DFT results

1. Hf<sub>2</sub>MoIr intermetallic (space group P4/mmm, no. 123): r²SCAN absorption of a small sphere in water (400 to 700 nm) 11 μm²/μm³, absorption of a small sphere in water (700 to 1350 nm) 5.4 μm²/μm³
2. K2CaSnBr6 (space group R3): r2SCAN+rVV10 shifted to the HSE06 gap refractive index at long wavelengths 1.87, electronic permittivity 3.49, refractive index at 589 nm 1.94, birefringence at long wavelengths 0.019, birefringence at 589 nm 0.019, Abbe number 17
3. C4H3AgN2O (space group P21/c, no. 14): r2SCAN+rVV10 field gradient Vzz (Ag) -18.8 ×10²¹ V/m², field gradient's asymmetry (Ag) 0.38, field gradient Vzz (O) -13.3 ×10²¹ V/m², field gradient's asymmetry (O) 0.53, quadrupole coupling size (O) 8.26 MHz, highest NQR line (O) 2.36 MHz
4. 1T'-TaTe<sub>2</sub>: r2SCAN+rVV10 elastic constant (C11) 48.6 GPa, elastic constant (C12) 26.3 GPa, elastic constant (C13) 23.4 GPa, elastic constant (C22) 105 GPa, elastic constant (C23) 22.2 GPa, elastic constant (C33) 111 GPa
5. calcium ruthenium phosphide (CaRu<sub>6</sub>P<sub>4</sub>) (space group P-6m2, no. 187): r²SCAN field gradient Vzz (Ca) -1.14 ×10²¹ V/m², field gradient's asymmetry (Ca) 0.00, quadrupole coupling size (Ca) 1.13 MHz, highest NQR line (Ca) 0.241 MHz
6. Fe<sub>4</sub>RhPt intermetallic (space group Cmmm, no. 65): r²SCAN site moments (Rh) 1.03 μB, site moments (Pt) 0.56 μB
7. barium bismuth gallium oxide (Ba<sub>2</sub>BiGa<sub>11</sub>O<sub>20</sub>) (space group Cm, no. 8): r²SCAN electron density of states mass 0.77 m_e, effective density of conduction states at 300 K 1.7e+19 per cm³, distance to the next conduction band 0.42 eV, hole mass 13 m_e, hole density of states mass 14 m_e, effective density of valence states at 300 K 1.2e+21 per cm³
8. AsLiMnO<sub>5</sub> (space group P-1, no. 2): r2SCAN+U electrons per atom (filled shells, Mn 3d) 4.8, band centre from the valence band top (filled shells, Mn 3d) -4.11 eV, electrons per atom (filled shells, As 4s) 0.5, band centre from the valence band top (filled shells, As 4s) -9.53 eV, electrons per atom (filled shells, As 4p) 1.2, band centre from the valence band top (filled shells, As 4p) -5.78 eV
9. rock-salt BrNa: HSE theoretical band gap 5.50 eV; vs measured: band gap = 7.1 eV
10. C<sub>6</sub>K<sub>4</sub>N<sub>6</sub>V (space group P2<sub>1</sub>/c, no. 14): r²SCAN nearest neighbours (C–N) 1.17 Å, nearest neighbours (V–C) 2.12 Å, nearest neighbours (K–N) 2.77 Å
11. barium bismuth iron sulfide (Ba<sub>2</sub>BiFeS<sub>5</sub>) (space group Pnma, no. 62): r2SCAN+rVV10 bulk over shear modulus 1.73, longitudinal sound speed 3.61 km/s, transverse sound speed 2.06 km/s, mean sound speed 2.29 km/s, Debye temperature 229 K, minimum lattice thermal conductivity 0.49 W/(m K)
12. barium gallium oxide (BaGa<sub>2</sub>O<sub>4</sub>) (space group C2, no. 5): r²SCAN elastic constant (C46) -4.8 GPa